Calculated properties

Compound  Symmetry  experiment  Theory  Elastic shear modulus [GPa]  E-modulus [GPa]
tetragonal CuMg2AlSe4  I-42m, tetragonal  -  DFT-r2SCAN  22  59
orthorhombic Ti4CuN2  Cmcm, orthorhombic  -  DFT-r2SCAN  122  305
tetragonal Bi2O3  P-42_1c, tetragonal  Bi2O3 (β (tetragonal)): Young's modulus 90 GPa (490 nm film on fused quartz, (021) oriented, nanoindentation)  r2SCAN+rVV10  34  80
orthorhombic Li5GaF8  Cmmm, orthorhombic  -  DFT-r2SCAN  27  68
Th3OsC3  P4/mmm  -  DFT-r2SCAN  63  166
rhombohedral LiGeCl3  R3c, rhombohedral  -  r2SCAN+rVV10  7  19
cubic SrTiO3  -  shear modulus 116.8 GPa, Young's modulus 285 GPa  DFT-r2SCAN  122  302
orthorhombic ThMoC2  Pnma, orthorhombic  -  DFT-r2SCAN  116  297
tetragonal K3O(NO2)  I4cm, tetragonal  -  DFT-r2SCAN  13  33
chalcopyrite CuAlSe2  I-42d  -  DFT-r2SCAN  32  83
rock salt BaSe  Fm-3m, cubic  -  r2SCAN+rVV10  24  59
tetragonal CdBeSi2N4  I-4, tetragonal  -  DFT-r2SCAN  118  297